formula & symmetry & case & functional & remark & result & measured \\
\hline
Ti$_6$Sc$_2$O & P$\bar{3}$m1 & - & LDA & - & volume 16 Å³ per atom & - \\
Na$_2$YBiO$_4$ & P2/m & at 5 GPa & r2SCAN & - & volume 14 Å³ per atom & - \\
Zr$_2$Nb$_2$Cu & I4/mmm & - & r2SCAN & - & resistivity times mean free path, ρλ (along c) 16.33 10⁻¹⁶ Ω m² & - \\
CaFeOTe & P2$_1$/m & - & PBEsol & - & formation energy -1.3 eV per atom & - \\
AuCuSi & F$\bar{4}$3m & - & PBEsol & - & lowest optical phonon at the zone centre (negative if imaginary) 131.0 cm⁻¹; electron-phonon coupling constant λ 0.466; electrons' mean free path at 300 K 10.07 nm & - \\
Ba2NbS2Se2 & I4/mmm & - & PBEsol+DMFT & - & largest lasting moment of a d shell in the paramagnet 0.430 μB; largest instantaneous moment of a d shell 1.726 μB; mass enhancement of the quasiparticles 1.305 & - \\
Cd$_3$Hg$_3$Se$_2$Te$_3$S & Cm & - & r²SCAN+rVV10 & - & energy of mixing from Cd3Hg3Se2Te4 and Cd3Hg3Se2S4 in the Cm structure 10.31 meV/atom & - \\
tetragonal Pt$_2$Si & - & -1% axial strain in the [001] direction & r2SCAN & - & volume 15 Å³ per atom & unstrained Pt2Si (I4/mmm): volume = 15.49 Å³/atom (diffraction) \\
ScZrSnN & P63mc & on the lattice of ScTiSnN & PBEsol & - & density of states within about 0.2 eV of the Fermi level 0.362 states/eV per atom & - \\
Ca$_2$Rh$_2$Mg & Immm & - & optB88-vdW & - & density of states within about 0.2 eV of the Fermi level 0.495 states/eV per atom & - \\
GdGaO$_3$ & C2/m & - & r2SCAN & doubtful & hole mass (harmonic mean over directions) 1.702 m_e & - \\
Mg2Sc2N2SO & I4/mmm & - & r²SCAN+D3(BJ)-ATM & doubtful & static dielectric constant 187 & - \\
HgZn$_4$SSe$_4$ & R3m & -0.5% (10$\bar{1}$0) biaxial strain & PBEsol & - & volume 23 Å³ per atom & - \\
Zn2TaN3 & Cmc21 & - & PET-OMat-S (machine-learned potential) & - & formation energy -0.6 eV per atom & - \\
RbSrBi & P4/nmm & - & HSE06 & - & volume 48 Å³ per atom & - \\
LaCu$_2$Ni$_3$ & P6/mmm & - & HSE06 & - & volume 15 Å³ per atom & - \\
Ba$_2$CuNiGe$_6$ & Amm2 & at 4 GPa & MACE-MPA-0 (machine-learned potential) & without LO-TO splitting & highest zone-center phonon 222 cm⁻¹ & - \\
ZrAlC & P4/nmm & - & PET-MAD-S 1.6 (machine-learned potential) & - & formation energy -0.7 eV per atom & - \\
2H delafossite YCuO$_2$ & - & - & PET-OMAD-S (machine-learned potential) & - & elastic constant C44 37.27 GPa; Poisson's ratio (Hill average) 0.307 & - \\
alpha-B & R$\bar{3}$m & -2.4% (0001) biaxial strain & MACE-MPA-0+D3(BJ) (machine-learned potential) & - & energy relative to the unstrained cell 12.48 meV/atom; mean in-plane stress, positive in tension -12.47 GPa & - \\
CsNaLi$_2$Se$_2$ & P4mm & - & PBEsol & - & electron effective mass 0.27 electron masses & - \\
CaPdGa$_2$Ge & I4mm & - & PBEsol & - & lattice constant a 4.108 Å; lattice constant c 11.16 Å; density 6.320 g/cm³; mean distance to the nearest neighbour 2.607 Å & - \\
Cd$_2$Mg$_3$S$_2$Te$_3$ & R3m & +1% (0001) biaxial strain & PET-MAD-S 1.6 (machine-learned potential) & - & lowest optical phonon at the zone centre (negative if imaginary) 22.88 cm⁻¹ & - \\
WNi & Cmcm & - & PBEsol & - & formation energy 0.0 eV per atom & - \\